Crystal, Method, Bulk modulus B [GPa], experimental value
barite (BaSO4), rVV10, 61, "bulk modulus = 58.6 GPa (barite-type orthorhombic, powder, 300 K, high-pressure x-ray diffraction)"